Simulation summary

formula, symmetry, system, theory, remark, result, observed
K, Fm-3m, -, DFT (PBE), -, volume 73.7 Å³/atom, "K (Im-3m): volume 72.23 Å³/atom (78 K, diffraction)"
SnSb2S2Te2, -, "sheet, +2% biaxial strain in its plane", HSE06@PBE, -, theoretical band gap 0.47 eV, -
CrAu4, I4/m, -, DFT (PBE), -, volume 17.4 Å³/atom, -
GdPtZn, Pnma, -, PBE+U, -, largest spin moment on one atom 6.910 μB, -
MoSnSe4, #156, -, DFT (PBEsol), doubtful, density of states within about 0.2 eV of the Fermi level 0.297 states/eV per atom, -
copper(I) gallium oxide, #156, P = 4 GPa, r2SCAN meta-GGA, -, density of states within about 0.2 eV of the Fermi level 0.338 states/eV per atom; mean Fermi velocity 1.489 10⁵ m/s; spin polarisation near the Fermi level -56.52 %; largest spin moment on one atom 0.155 μB, -
BiLa4Sb, #63, -, DFT (PBEsol), doubtful: it includes the strain energy of another functional's geometry, energy relative to the I4mm order 1.930 meV/atom, -
MnFe2, Fmmm, -3% biaxial strain in the (001) plane, MEAM (force field), -, volume 11.4 Å³/atom, -
NbTaY3La3Se14, #1, -, MACE-MPA-0 (machine-learned potential), -, lowest optical phonon at the zone centre (negative if imaginary) 30.59 cm⁻¹, -
Zn2SnSiO6, R3, "+2.4% biaxial strain in the (0001) plane, other dimensions held", DFT (PBEsol), -, mean electron mass 0.23 m_e, -
Ga3P2As, P3m1, +0.75% uniaxial strain along [0001], DFT (PBEsol), -, volume 21.5 Å³/atom, -
zinc monoxide, #186, -, DFT (PBE), doubtful, mean electronic relative permittivity 5.774; long-wavelength refractive index (mean over directions) 2.403, "ZnO (2H, P63mc): electronic permittivity 3.72; ZnO (phase not stated): refractive index 1.99 (powder, pigment, direction-averaged)"
In2AgLiTe4, #82, -, PBE+D3, -, energy of formation -0.55 eV/atom, -
lithium metagallate, #123, -, DFT (PBEsol), -, theoretical band gap 0.75 eV, "LiGaO2 (Pna21): band gap 5.6 eV (powder, optical band gap)"
GaIn2Se3, #12, under biaxial strain of -4.5% in the (001) plane, PBE+D3(BJ), -, theoretical smallest direct gap 1.431 eV, -
Ba3Hf3Al2C2, P-4m2, -, PET-OMat-S (machine-learned potential), -, volume 25.4 Å³/atom, -
Ga3Ag3S2Se4, -, "atomically thin sheet, at the lattice parameters of In3Ga3S2Se4", DFT (PBEsol), -, density of states within about 0.2 eV of the Fermi level 0.266 states/eV per atom, -
HfSn2SiO8, Cmm2, -2.25% uniaxial strain along [010], DFT-LDA, -, theoretical band gap 1.82 eV, -
Na4SnO4, P-1, -, PET-MAD-S 1.6+D3(BJ) (machine-learned potential), -, volume 14.5 Å³/atom, "volume 15.05 Å³/atom (293 K, diffraction)"
PbMgSSe, Pmm2, -, DFT (PBEsol), -, energy of formation -0.81 eV/atom, -
MgCd3S4, Amm2, -, DFT (PBE), -, longest distance from Mg to its first shell of neighbours 2.489 Å, -
Cs2FCl, #166, -, DFT (PBE), -, volume 35.7 Å³/atom, -
CoCuSn2, P-3m1, -, DFT (PBEsol), -, volume 17.3 Å³/atom, -
fluorite zirconium(IV) oxide, -, P = 3 GPa, rigid-ion Morse (force field), without LO-TO splitting, top optical phonon 725 cm-1, "ZrO2 (monoclinic, P21/c) at ambient pressure: highest zone-centre phonon 757 cm⁻¹ (highest Raman-active mode, Raman spectroscopy)"